[DFT (PBE)] wurtzite aluminum antimonide, +1.5% shear strain between [11-20] and [0001]: lowest optical phonon frequency at Γ (imaginary shown as negative) = 47.28 cm-1
[PBE+U] colquiriite-type LiCaVF6 (space group P-31c): V/N = 13.0 Å^3/atom
[DFT (r2SCAN)] hexagonal close-packed yttrium, +2.4% biaxial strain in the (0001) plane: V/N = 34.7 Å^3/atom; vs experiment: unstrained Y (P63/mmc): volume = 33.01 Å³/atom (diffraction)
[rVV10] CGePbTe (space group R3m, rhombohedral): avg. Fermi velocity vF = 3.256 10⁵ m/s
[vdW-DF2] Hg2SO4 (space group P2/c), -2% biaxial strain in the (001) plane: calculated band gap = 1.45 eV
[SevenNet-0 (machine-learned potential)] ordered Si0.5Sn0.5O2 (space group Pmn21, orthorhombic): V/N = 10.2 Å^3/atom
[DFT (PBEsol)] SrYbMg4Bi4 (space group C2/m) (remark: doubtful): ΔEf = -0.60 eV per atom
[SevenNet-l3i5 (machine-learned potential)] ScAlO3 (space group R3c): G_VRH = 95.96 GPa, Hill Young's modulus EH = 245.4 GPa, c11 = 356.6 GPa, c12 = 164.0 GPa, c13 = 102.9 GPa, c33 = 254.6 GPa; vs experiment: ScAlO3 (perovskite, Pnma): shear modulus = 140 GPa (isotropic aggregate)
[DFT (PBEsol)] ordered Ta0.25Nb0.75N (space group Pmm2, orthorhombic), +1.5% biaxial strain in the (001) plane: lowest optical phonon frequency at Γ (imaginary shown as negative) = 172.4 cm-1
[r²SCAN+D3(BJ)] ordered Ga0.5Al0.5P0.5Sb0.5 (space group Pmm2, orthorhombic) (remark: without LO-TO splitting): top zone-centre optical mode = 407 cm-1
[rigid-ion Morse (force field)] ordered Ge0.25Si0.75O2 (space group C2/m, monoclinic), -1.5% biaxial strain in the (100) plane: total energy per atom referenced to zero strain = 7.488 meV/atom, average in-plane stress (σxx + σyy)/2 (tensile > 0) = -9.373 GPa
[SevenNet-0 (machine-learned potential)] ordered Ba1.5Sr0.5ZrNbO6 (space group I4mm, tetragonal): ΔEf = -3.01 eV per atom
[PET-OMat-S (machine-learned potential)] SnGe2SiO8 (space group C2) (remark: without LO-TO splitting): top zone-centre optical mode = 1018 cm-1
[DFT (r2SCAN)] CaBe2Ge2-type Ni2P2Th, +1.5% biaxial strain in the (100) plane: V/N = 15.3 Å^3/atom
[DFT (PBEsol)] Ba2O6ScTa (space group Pmmm, orthorhombic), on the lattice of ScPb2TaO6: CBM effective mass = 0.53 m0
[PET-OMat-S (machine-learned potential)] rock salt lanthanum nitride: V/N = 18.7 Å^3/atom; vs experiment: volume = 18.30 Å³/atom (diffraction)